Computed values

## Ge6SeSnTe6 [Cm]
DFT-PBEsol results
hole eff. mass (directional harmonic avg.): 0.260 mₑ

## CdTe2Zn [P-4m2], under 3 GPa pressure
DFT-PBEsol results
volume per atom: 29.9 Å3/atom

## Mg3O4Zn [C2/m]
DFT-PBEsol results
shortest Zn–X distance (X any atom): 2.134 Å

## Ge5Si3 [Cm], +3% biaxial strain in the (001) plane, other dimensions held
DFT-PBEsol results
remark: doubtful: the gap is so narrow that the bands may be crossed or inverted
calculated Eg: 0.02 eV

## FePt [P4/mmm]
BLYP results
near-Fermi-level density of states (DOS, window half-width ≈ 0.2 eV): 0.967 states/eV per atom
spin polarisation of the electronic states near the Fermi level: -10.73 %
maximum site-projected spin moment: 2.748 μ_B
experiment: FePt (CuAuI type, P4/mmm): ordered moment = 2.8 μB (for Fe, 300 K, ordered, moment parallel to c, neutron diffraction)

## L12 In3Y
DFT (LDA) results
remark: doubtful
near-Fermi-level density of states (DOS, window half-width ≈ 0.2 eV): 0.468 states/eV per atom
Fermi velocity averaged over the Fermi surface: 6.374 10⁵ m/s

## Co6NiPd [Pm]
PET-OMat-S (machine-learned potential) results
E_f: 0.05 eV atom⁻¹

## Mo3O12W, atomically thin sheet
DFT-HSE06 results
remark: doubtful
conduction band minimum below the vacuum level: 7.97 eV

## silicon dioxide [Fd-3m], under 1.5 GPa pressure
PET-MAD-S 1.6 (machine-learned potential) results
volume per atom: 16.7 Å3/atom
experiment: SiO2 (Fd-3m) at ambient pressure: volume = 15.04 Å³/atom (diffraction)

## BiCoZr [F-43m]
DFT-r2SCAN results
calculated Eg: 1.15 eV

## ClNTi2 [P-6m2]
DFT-PBE results
near-Fermi-level density of states (DOS, window half-width ≈ 0.2 eV): 0.506 states/eV per atom
Fermi velocity averaged over the Fermi surface: 2.629 10⁵ m/s

## TiPdZn2 [Fm-3m], +1.6% uniaxial strain along [110]
PET-MAD-S 1.6 (machine-learned potential) results
volume per atom: 14.4 Å3/atom